According to r²SCAN, B$_{2}$GaLa$_{2}$N$_{2}$Ni (P$\bar{4}$m2, No. 115) has a volume of 13.7 Å³/atom.

According to HSE06, Ge$_{2}$Si$_{3}$Sn (P3m1, No. 156) has a volume of 23.1 Å³/atom.

At the PBEsol level, Mg2Si2PSbAs2 (C2) shows a volume of 24.0 Å³/atom.

At the HISS level, Cd$_{2}$Mg$_{2}$S$_{3}$Te (R3m, No. 160) shows a volume of 26.3 Å³/atom.

According to r²SCAN, Ga$_{2}$RuZn (P4/mmm, No. 123) (remark: doubtful: it relaxed to a cell whose proportions differ from the given one's by over 8%) has a volume of 14.0 Å³/atom.

At the r²SCAN level, CdMg$_{6}$O$_{7}$ (I4/mmm, No. 139) shows a volume of 10.0 Å³/atom.

According to LDA, ZrNiSi2 (P4mm) has a volume of 14.4 Å³/atom.

According to optB86b-vdW, MoP$_{4}$Re$_{2}$Ta (P3m1, No. 156) has a volume of 14.7 Å³/atom.

At the r²SCAN level, GaSbSn (P$\bar{3}$m1, No. 164) (uniaxial strain ε = +1.5% along [1$\bar{1}$00]) shows a volume of 31.5 Å³/atom.

At the PBEsol level, MgSnTe2 (R-3m) shows a volume of 28.7 Å³/atom.

According to MACE-MPA-0 (machine-learned potential), Cd$_{4}$Hg$_{2}$S$_{4}$SeTe (P1, No. 1) has a volume of 28.7 Å³/atom.

According to WC, Al$_{3}$W (Pm$\bar{3}$m, No. 221) has a volume of 15.1 Å³/atom.

According to r²SCAN, AuAgIn4 (P4/mmm) has a volume of 23.8 Å³/atom.

According to MACE-MPA-0 (machine-learned potential), MgS$_{6}$V$_{2}$ (C2/m, No. 12) (remark: doubtful: it relaxed to a cell whose proportions differ from the given one's by over 8%) has a volume of 24.6 Å³/atom.

At the MS-PBEl level, GeNi (P2$_{1}$3, No. 198) shows a volume of 12.7 Å³/atom. Experiment gives GeNi (Pnma) a volume of 13.40 Å³/atom (diffraction).

At the PBEsol level, Ga3P2As (I-4m2) shows a volume of 20.9 Å³/atom.

According to HSE06, TiAl3-type Pd3In (I4/mmm) (+0.75% uniaxial strain along [110]) has a volume of 16.1 Å³/atom.

At the r2SCAN+SOC level, Zn4Pt2InAl (P-6m2) shows a volume of 16.5 Å³/atom.

At the r²SCAN level, BaCd$_{2}$F$_{6}$ (Immm, No. 71) shows a volume of 15.1 Å³/atom.

At the PET-MAD-S 1.6 (machine-learned potential) level, HfNb5 (C2/m) shows a volume of 18.8 Å³/atom.

According to PET-MAD-S 1.6 (machine-learned potential), YZrAl4 (F-43m) has a volume of 18.6 Å³/atom.

At the Stillinger-Weber (force field) level, HgSeTe$_{2}$Zn$_{2}$ (Cm, No. 8) shows a volume of 28.0 Å³/atom.

At the PBEsol level, SiSn$_{3}$ (P$\bar{4}$m2, No. 115) shows a volume of 30.7 Å³/atom.

According to PET-OMat-S (machine-learned potential), zinc-blende TeZn has a volume of 29.5 Å³/atom. In experiments on it, the volume is 28.08 Å³/atom (diffraction).

According to r²SCAN, Cs4TeSeS4 (Cm) has a volume of 36.6 Å³/atom.

According to r2SCAN+SOC, Ge$_{2}$Ru (C2/m, No. 12) has a volume of 15.6 Å³/atom.

According to SevenNet-l3i5 (machine-learned potential), Mo$_{4}$N$_{4}$Zr (I4/m, No. 87) has a volume of 11.5 Å³/atom.

At the MS-PBEl level, BGaP$_{2}$ (P3m1, No. 156) shows a volume of 15.8 Å³/atom.

According to PBEsol, CoH$_{6}$Lu (R$\bar{3}$m, No. 166) ((0001) biaxial strain, ε = +1.5%) has a volume of 6.9 Å³/atom.

At the SevenNet-l3i5 (machine-learned potential) level, Hf$_{2}$O (P4$_{2}$/mnm, No. 136) shows a volume of 15.4 Å³/atom.

At the SevenNet-l3i5 (machine-learned potential) level, delafossite CoO$_{2}$Pt shows a volume of 10.6 Å³/atom.

According to PBEsol, AlCo$_{2}$Fe$_{8}$Sn (I4/mmm, No. 139) has a volume of 11.7 Å³/atom.